Computed values

Task: estimate the MACE-MPA-0 (machine-learned potential) result for Zn2HfSnO6 [R3] (remark: without LO-TO splitting).
Answer: highest-frequency Γ mode without LO–TO splitting 704 1/cm

Task: estimate the PBE+D3(BJ) result for ScLiH2F2 [R3m].
Answer: mass density 2.454 g/cc, mean nearest-neighbor separation 2.063 angstrom, cell parameter a 3.559 angstrom, unit-cell parameter c 17.01 angstrom and mean Sc-site bond distance (CN = 8) 2.086 angstrom

Task: estimate the DFT-LDA result for Ti3W2VN6 [Amm2].
Answer: volume 9.2 Å³ per atom

Q: What does optB88-vdW give for NiAg2Cu4 [I4mm] (-4.5% biaxial strain in the (001) plane, other dimensions held)?
A: The density of states within about 0.2 eV of the Fermi energy is 0.324 states/eV per atom.

Task: estimate the DFT-LDA result for O3-lithium cobalt oxide.
Answer: volume 7.7 Å³ per atom
When LiCoO2 (R-3m) is measured, the volume is 8.04 Å³/atom (298 K, diffraction).

Q: What does GGA-PBEsol give for SrMnTiSe4 [Imma]?
A: The first-shell Ti bond distance (max.) is 2.643 angstrom.

Q: What does r²SCAN give for sodium oxide (Na2O) [Pnma]?
A: The volume is 12.9 Å³ per atom.
In experiments on Na2O (Fm-3m), the volume is 14.25 Å³/atom (diffraction).

Task: estimate the HSE06@PBE result for a sheet of SnPtS4 (+2.4% biaxial strain in its plane).
Answer: ionization energy 6.82 eV

Task: estimate the PET-MAD-S 1.6+D3(BJ) (machine-learned potential) result for Cs2AgSbI6 [Fm-3m].
Answer: enthalpy of formation -1.18 eV per atom

Task: estimate the GGA-PBEsol result for TaW2N3 [Amm2] (+3% biaxial strain in the (100) plane, other dimensions held).
Answer: mean nearest-neighbor separation 2.227 angstrom, shortest bond length from Ta to its first coordination sphere 2.236 angstrom and first-shell Ta bond distance (max.) 2.245 angstrom

Task: estimate the r²SCAN result for Ge3Si5C4 [Pm] (+1.6% biaxial strain in the (100) plane, other dimensions held).
Answer: theoretical energy gap 0.00 eV

Q: What does PET-MAD-S 1.6 (machine-learned potential) give for Zr2CSi [Pmmn] (at 12 GPa)?
A: The volume is 15.1 Å³ per atom.

Task: estimate the GFN1-xTB (tight binding) result for Ga5P2As2Sb [Cm] (+1% biaxial strain in the (001) plane).
Answer: volume 24.5 Å³ per atom

Task: estimate the r²SCAN result for CaCo2Si2O8 [P1].
Answer: net spin moment 0.61 μB/atom

Q: What does GW (G₀W₀@PBE) give for Be2Zn2S3Se [P3m1]?
A: The theoretical lowest direct bandgap is 3.245 eV.

Q: What does GFN1-xTB (tight binding) give for alpha-silicon nitride [P31c] (+0.5% biaxial strain in the (0001) plane)?
A: The effective mass of electrons is 0.83 m_0.
Measurements on Si3N4 (amorphous) find an electron mass of 0.5 m_e (film, approximate value).

Task: estimate the WC result for β-nickel monoaluminide (+1.6% biaxial strain in the (110) plane, other dimensions held).
Answer: density of states within about 0.2 eV of the Fermi energy 0.425 states/eV per atom and average Fermi velocity 7.234 10⁵ m/s

Q: What does GGA-PBEsol give for tungsten phosphide (WP) [P-6m2]?
A: The density of states within about 0.2 eV of the Fermi energy is 0.372 states/eV per atom, the average Fermi velocity is 6.964 10⁵ m/s, the polycrystalline shear modulus in the Voigt-Reuss-Hill approximation is 150.0 GPa, the Hill-averaged Young's modulus is 377.0 GPa, the C11 is 392.5 GPa and the C12 is 147.7 GPa.

Q: What does MACE-MPA-0 (machine-learned potential) give for La2LuAlO6 [P-6m2]?
A: The lowest ω_opt(Γ) (< 0 if imaginary) is -173.3 1/cm.

Q: What does DFT-LDA give for Pb2ZrSnO6 [I4mm] (+0.5% biaxial strain in the (001) plane)?
A: The strain energy E_s is 0.594 meV atom⁻¹ and the average in-plane stress (tensile positive) is 1.416 GPa.

Q: What does vdW-DF2 give for Ge6SiC3 [R3m]?
A: The density of states within about 0.2 eV of the Fermi energy is 0.358 states/eV per atom.

Q: What does r²SCAN give for V2CN [P4/mmm] (at 8 GPa)?
A: The density of states within about 0.2 eV of the Fermi energy is 0.598 states/eV per atom and the average Fermi velocity is 4.960 10⁵ m/s.

Task: estimate the GGA-PBE result for YAl2Si2 [P-3m1].
Answer: volume 20.2 Å³ per atom
Measurements on YAl2Si2 (P-3m1) find a volume of 20.06 Å³/atom (diffraction).

Q: What does GGA-PBE give for B2 CaCd [Pm-3m]?
A: The density of states within about 0.2 eV of the Fermi energy is 0.644 states/eV per atom.

Task: estimate the r²SCAN result for NiSb2F12 [I-42d].
Answer: net spin moment 0.13 μB/atom

Task: estimate the MACE-MPA-0 (machine-learned potential) result for CoPdSi2 [Pmn2_1] (remark: without LO-TO splitting).
Answer: highest-frequency Γ mode without LO–TO splitting 378 1/cm

Task: estimate the GW (G₀W₀@PBE) result for hafnium oxide (HfO2) [P4_2/nmc].
Answer: theoretical lowest direct bandgap 6.421 eV
Experimentally, HfO2 (phase not stated) has a smallest direct gap of 5.9 eV.

Q: What does GGA-PBEsol give for BaAl2ZrO6 [R32] (remark: doubtful)?
A: The mean Zr-site bond distance (CN = 3) is 2.070 angstrom.

Task: estimate the vdW-DF result for RbKGeF6 [P3m1].
Answer: theoretical energy gap 5.25 eV

Task: estimate the GGA-PBE result for Fe3Sn [Fm-3m] (remark: doubtful: it includes the strain energy of another functional's geometry).
Answer: enthalpy of formation 0.18 eV per atom

Task: estimate the r2SCAN+rVV10 result for L10 AuCu [P4/mmm].
Answer: enthalpy of formation -0.06 eV per atom
Experimentally, AuCu (P4/mmm) has a formation enthalpy of -18 kJ/mol (at 320 K, by liquid tin solution calorimetry).

Task: estimate the PBE+D3(BJ) result for RbSrBr2I [P4/mmm].
Answer: enthalpy of formation -2.05 eV per atom